Crystal & Space group & System & Functional & Remark & Result & experiment \\
\hline
Ga3PBi2 & P4/mmm & - & HSE & - & mean atomic volume 22.4 A^3/atom & - \\
BaIn2O4 & P21/m & +0.8% biaxial strain in the (100) plane & r²SCAN & - & lattice parameter a 6.368 Å; lattice constant b 4.393 Å; c-axis length 8.160 Å; D_calc 6.405 g/cm³; mean NN distance 2.242 Å; min. In–1NN distance 2.156 Å & - \\
Sr3SiS & Pm-3m & - & MACE-MPA-0 (machine-learned potential) & - & E_f -0.72 eV atom⁻¹ & - \\
C38H52N2Se2 & P-1 & - & MACE-MPA-0+D3(BJ) (machine-learned potential) & - & mean atomic volume 9.9 A^3/atom & - \\
hexagonal Tb2O3 & - & - & PET-OMat-S (machine-learned potential) & - & mean atomic volume 14.0 A^3/atom & Tb2O3 (C2/m): volume 14.19 Å³/atom (diffraction) \\
HfAg & P4/nmm & +2.25% shear strain between [100] and [001] & rSCAN & - & average DOS within approximately ±0.2 eV of the Fermi level 0.520 states/eV per atom; ⟨v_F⟩ 4.793 10⁵ m/s; total energy per atom referenced to zero strain 2.337 meV/atom; τ 1.715 GPa & - \\
HfMo3Ti2N6 & P3m1 & - & r²SCAN & - & average DOS within approximately ±0.4 eV of the Fermi level 0.416 states/eV per atom & - \\
Pt16ZrBi & C2/m & - & GGA-PBEsol & - & average DOS within approximately ±0.4 eV of the Fermi level 0.921 states/eV per atom; G_H 72.47 GPa; polycrystalline Young's modulus (Hill) 198.4 GPa; Hill-averaged Poisson ratio 0.369; speed of sound (longitudinal, polycrystalline) 4.162 km s⁻¹; polycrystalline transverse sound velocity 1.899 km s⁻¹ & - \\
MnFeGe2 & P4/mmm & -0.75% biaxial strain in the (100) plane & N12 & - & mean atomic volume 11.7 A^3/atom & - \\
ordered WReS3.5Se0.5 & P3m1 & under an applied pressure of 2 GPa & rev-vdW-DF2 & - & average DOS within approximately ±0.4 eV of the Fermi level 0.460 states/eV per atom & - \\
MoSeTe & Cm & under biaxial strain of -1% in the (100) plane & DFT-LDA & doubtful & m_e* 0.49 m₀ & - \\
Ba2AuS2Br & R-3m & - & SCAN & - & theoretical energy band gap 2.73 eV & - \\
Ti4AlCN2 & P-6m2 & - & GFN1-xTB (tight binding) & - & mean atomic volume 10.7 A^3/atom & - \\
MgTaAu6 & P4/mmm & under biaxial strain of +2.4% in the (100) plane & DFT-LDA & - & average DOS within approximately ±0.2 eV of the Fermi level 0.573 states/eV per atom & - \\
D024 TiPt3 & - & under biaxial strain of +1% in the (10-10) plane & r²SCAN & - & lattice parameter a 5.536 Å; c-axis length 9.138 Å; D_calc 17.18 g/cm³; mean NN distance 2.766 Å; min. Ti–1NN distance 2.768 Å; d_max from Ti to its first coordination shell 2.806 Å & unstrained TiPt3 (D0_24, P63/mmc): a = 5.52, c = 9.019 Å \\
Ca2Ni6Cu3Ag & Imm2 & -1.5% uniaxial strain along [001] & GGA-PBEsol & - & average DOS within approximately ±0.4 eV of the Fermi level 0.982 states/eV per atom; total energy per atom referenced to zero strain 1.544 meV/atom; uniaxial stress (+ tensile, − compressive) -2.372 GPa & - \\